Computed values

We ran LDA on inverse Heusler Fe2CoGa and found that its magnetic moment is 1.3 μB per atom. In experiments on Fe2CoGa (L2_1, Fm-3m), the saturation moment per atom is 1.27 μB. We ran r2SCAN on TiAu2 (I4/mmm) ((100) in-plane biaxial strain of +2.4%, no out-of-plane cell relaxation) and found that its magnetic moment is 0.2 μB per atom. We ran HSE06 on Fe2Zn2OTe3 (C222) (remark: doubtful: it relaxed to a cell whose proportions differ from the given one's by over 8%) and found that its magnetic moment is 0.0 μB per atom. When Mn6Bi3Se2S (C2/m) is calculated with HSEsol (remark: not the ground state), the magnetic moment is 2.3 μB per atom. When LiTiTe2 (P-3m1) is calculated with HSE06, the magnetic moment is 0.2 μB per atom. We ran AM05+U on Ti4S3O3 (C2) and found that its magnetic moment is 0.3 μB per atom. We ran WC on Hf2TiMnAl3 (P6mm) (+2% [11-20] uniaxial strain) and found that its magnetic moment is 0.3 μB per atom. When Y3Co2Ga (P4/mmm) is calculated with r2SCAN (remark: doubtful), the magnetic moment is 0.2 μB per atom. We ran BEEF-vdW on MnGaGe (P4/nmm) (-0.8% [100] uniaxial strain) and found that its magnetic moment is 0.7 μB per atom. Experimentally, unstrained MnGaGe (P4/nmm) has a net moment of 0.553 μB/atom (at 4.2 K, from the saturation magnetisation). We ran OFR2 on HfFe5 (F-43m) (+3.6% [110] uniaxial strain, lateral dimensions fixed) and found that its magnetic moment is 1.9 μB per atom. When CrFe2ZnN (P4/mmm) is calculated with r2SCAN, the magnetic moment is 1.2 μB per atom. We ran LDA on CaRu2S2O4 (C2) and found that its magnetic moment is 0.0 μB per atom.